Calculated properties

Experiment gives U2TlSe6 (Immm) a = 4.039, b = 5.552, c = 21.646 Å (100 K, diffraction, on the paper's own axes).
Q: What does DFT (PBEsol) give for U2TlSe6 (space group Immm, orthorhombic) ((001)-plane biaxial strain: +1.2%)?
A: The lattice constant a is 3.951 Å, the lattice constant b is 5.551 Å, the lattice constant c is 21.18 Å, the density is 8.252 g/cm³, the mean distance to the nearest neighbour is 2.857 Å and the shortest distance from U to its first shell of neighbours is 2.836 Å.

As measured, unstrained V3Pt (A15, Pm-3n) has a = 4.814 Å.
Task: estimate the DFT (r2SCAN) result for A15 V3Pt (-2% [111] uniaxial strain).
Answer: lattice constant a 4.778 Å, density 10.60 g/cm³, mean distance to the nearest neighbour 2.456 Å, shortest distance from Pt to its first shell of neighbours 2.657 Å, longest distance from Pt to its first shell of neighbours 2.685 Å and mean transverse strain 0.678 %

Q: What does hybrid DFT (HSE06) give for PbGeSi4N8 (space group I-4, tetragonal)?
A: The lattice constant a is 6.667 Å, the lattice constant c is 6.826 Å, the density is 5.520 g/cm³, the mean distance to the nearest neighbour is 1.762 Å, the shortest distance from Ge to its first shell of neighbours is 1.896 Å and the longest distance from Ge to its first shell of neighbours is 1.896 Å.

When unstrained Ta2N (P-31m) is measured, a = 5.285, c = 4.919 Å. When unstrained Ta2N (hexagonal, P63/mmc) is measured, the density is 15600 kg/m³.
Task: estimate the DFT (r2SCAN) result for β-Ta2N ((0001)-plane biaxial strain: -0.75%).
Answer: lattice constant a 5.250 Å, lattice constant c 4.966 Å, density 15.80 g/cm³, mean distance to the nearest neighbour 2.141 Å, shortest distance from N to its first shell of neighbours 2.137 Å and longest distance from N to its first shell of neighbours 2.155 Å

Q: What does DFT (r2SCAN) give for AlB4NP4 (space group R3m, rhombohedral) (remark: doubtful: the k-mesh, or the interpolation on it, may be too coarse)?
A: The lattice constant a is 3.197 Å and the lattice constant c is 40.63 Å.

Experimentally, Cr2B3 (Cmcm) has a = 3.018, b = 18.13, c = 2.951 Å (powder, X-ray diffraction, on the paper's own axes). Experimentally, unstrained Cr2B3 (Cmcm) has a density of 5.6 g/cm³ (theoretical density).
Task: estimate the DFT (r2SCAN) result for Cr2B3 (space group Cmcm, orthorhombic) (+0.5% [010] uniaxial strain).
Answer: lattice constant a 2.909 Å, lattice constant b 18.20 Å, lattice constant c 2.933 Å, density 5.833 g/cm³, mean distance to the nearest neighbour 1.909 Å and shortest distance from B to its first shell of neighbours 1.702 Å

Q: What does r2SCAN+D3(BJ) give for C10H8BrN3O2 (space group P21/m, monoclinic) ((001)-plane biaxial strain: -1%)?
A: The lattice constant a is 6.852 Å, the lattice constant b is 6.666 Å, the lattice constant c is 11.39 Å, the density is 1.871 g/cm³, the mean distance to the nearest neighbour is 1.201 Å and the shortest distance from N to its first shell of neighbours is 1.235 Å.

Task: estimate the DFT (r2SCAN) result for La2Y3LuO9 (space group P3m1, trigonal) (-2.4% [0001] uniaxial strain).
Answer: lattice constant a 3.765 Å, lattice constant c 17.34 Å, density 6.735 g/cm³, mean distance to the nearest neighbour 2.315 Å, shortest distance from O to its first shell of neighbours 2.191 Å and longest distance from O to its first shell of neighbours 3.139 Å

Q: What does hybrid DFT (HSE06) give for KNa2VSe4 (space group I-42m, tetragonal)?
A: The lattice constant a is 7.471 Å, the lattice constant c is 8.565 Å, the density is 3.140 g/cm³ and the mean distance to the nearest neighbour is 2.582 Å.

Task: estimate the DFT (r2SCAN) result for CdHfO3 (space group R-3) (at 6 GPa).
Answer: lattice constant a 5.470 Å, density 8.894 g/cm³, mean distance to the nearest neighbour 2.059 Å and mean distance from the Hf site to its 6 nearest neighbours 2.074 Å

Task: estimate the DFT (PBEsol) result for Cs2HgSe2 (space group C2/m, monoclinic) ((001)-plane biaxial strain: +1.2%).
Answer: lattice constant a 16.09 Å, lattice constant b 5.680 Å, lattice constant c 4.678 Å, density 4.854 g/cm³, mean distance to the nearest neighbour 2.933 Å and shortest distance from Hg to its first shell of neighbours 2.434 Å

In the lab, GdNbO4 (C2/c) shows b = 11.09 Å (diffraction, on the paper's own axes).
Task: estimate the DFT (PBEsol) result for fergusonite GdNbO4.
Answer: lattice constant a 7.053 Å, lattice constant b 11.03 Å, lattice constant c 5.083 Å, density 6.995 g/cm³, mean distance to the nearest neighbour 1.957 Å and β of the conventional cell 131.0 °

As measured, ZrTe (Pnma) has a = 7.391, b = 3.772, c = 6.943 Å (293 K, diffraction, on the paper's own axes).
Q: What does DFT (r2SCAN) give for MnP-type ZrTe (at 2 GPa)?
A: The lattice constant a is 7.397 Å, the lattice constant b is 3.776 Å, the lattice constant c is 6.950 Å, the density is 7.487 g/cm³, the mean distance to the nearest neighbour is 2.871 Å and the shortest distance from Te to its first shell of neighbours is 2.871 Å.

Q: What does r2SCAN+D3(BJ) give for In3Se2S (space group P3m1, trigonal) (at 3 GPa)?
A: The lattice constant a is 3.901 Å, the lattice constant c is 23.89 Å, the density is 5.638 g/cm³ and the mean distance to the nearest neighbour is 2.575 Å.

Experimentally, C5H10N2O5 (C2/c) has a = 18.725, b = 6.512, c = 6.421 Å (150 K, X-ray diffraction, on the paper's own axes).
Q: What does rVV10 give for C5H10N2O5 (space group C2/c, monoclinic) (at 1 GPa)?
A: The lattice constant a is 18.84 Å, the lattice constant b is 6.377 Å, the lattice constant c is 6.024 Å, the density is 1.635 g/cm³, the mean distance to the nearest neighbour is 1.109 Å and the shortest distance from N to its first shell of neighbours is 1.021 Å.

Q: What does DFT (PBEsol) give for HfMnRhFe (space group P-42m, tetragonal)?
A: The lattice constant a is 6.135 Å, the lattice constant c is 5.978 Å, the density is 11.58 g/cm³ and the mean distance to the nearest neighbour is 2.605 Å.

Q: What does DFT (r2SCAN) give for Pb3SnS4 (space group Cmmm, orthorhombic)?
A: The lattice constant a is 8.397 Å, the lattice constant b is 11.87 Å, the lattice constant c is 4.199 Å, the density is 6.890 g/cm³, the mean distance to the nearest neighbour is 2.952 Å and the shortest distance from S to its first shell of neighbours is 2.936 Å.

Q: What does DFT (r2SCAN) give for Ag2CuAsO4 (space group P1, triclinic)?
A: The lattice constant a is 5.002 Å, the lattice constant b is 5.064 Å, the lattice constant c is 5.292 Å, the density is 6.422 g/cm³ and the mean distance to the nearest neighbour is 1.901 Å.

Task: estimate the r2SCAN+D3(BJ) result for C4Cl4S3 (space group P-1, triclinic) (at 3 GPa).
Answer: lattice constant a 7.072 Å, lattice constant b 7.493 Å, lattice constant c 8.401 Å, density 2.434 g/cm³, mean distance to the nearest neighbour 1.651 Å and shortest distance from Cl to its first shell of neighbours 1.685 Å

Q: What does DFT (r2SCAN) give for TaCo2B (space group P21/c, monoclinic)?
A: The lattice constant a is 4.564 Å, the lattice constant b is 6.321 Å, the lattice constant c is 6.221 Å, the density is 12.22 g/cm³, the mean distance to the nearest neighbour is 2.160 Å and the β of the conventional cell is 110.3 °.

Q: What does DFT (r2SCAN) give for ordered PbS0.4Te0.6 (space group R-3m, rhombohedral)?
A: The lattice constant a is 4.463 Å, the lattice constant c is 54.53 Å, the density is 7.855 g/cm³ and the mean distance to the nearest neighbour is 3.114 Å.

Task: estimate the r2SCAN+rVV10 result for C3H6MoN2O6 (space group P21/m) (at 3 GPa).
Answer: lattice constant a 6.991 Å, lattice constant b 6.414 Å, lattice constant c 8.043 Å, density 2.595 g/cm³, mean distance to the nearest neighbour 1.218 Å and shortest distance from H to its first shell of neighbours 0.977 Å

Q: What does DFT (r2SCAN) give for Ta2MoO8 (space group Cmm2, orthorhombic)?
A: The lattice constant a is 3.792 Å, the lattice constant b is 20.65 Å, the lattice constant c is 3.895 Å, the density is 6.380 g/cm³, the mean distance to the nearest neighbour is 1.879 Å and the shortest distance from O to its first shell of neighbours is 1.716 Å.

In experiments on unstrained ZnAl2O4 (gahnite, Fd-3m), the density is 4.62 g/cm³ (298 K, specific gravity). In experiments on unstrained ZnAl2O4 (spinel, Fd-3m), a = 8.088 Å (298 K).
Q: What does hybrid DFT (HSE06) give for gahnite (ZnAl2O4) ((111)-plane biaxial strain: +1.2%)?
A: The lattice constant a is 8.139 Å, the density is 4.519 g/cm³, the mean distance to the nearest neighbour is 1.927 Å, the shortest distance from Al to its first shell of neighbours is 1.919 Å, the longest distance from Al to its first shell of neighbours is 1.930 Å and the strain normal to the (111) plane is -0.662 %.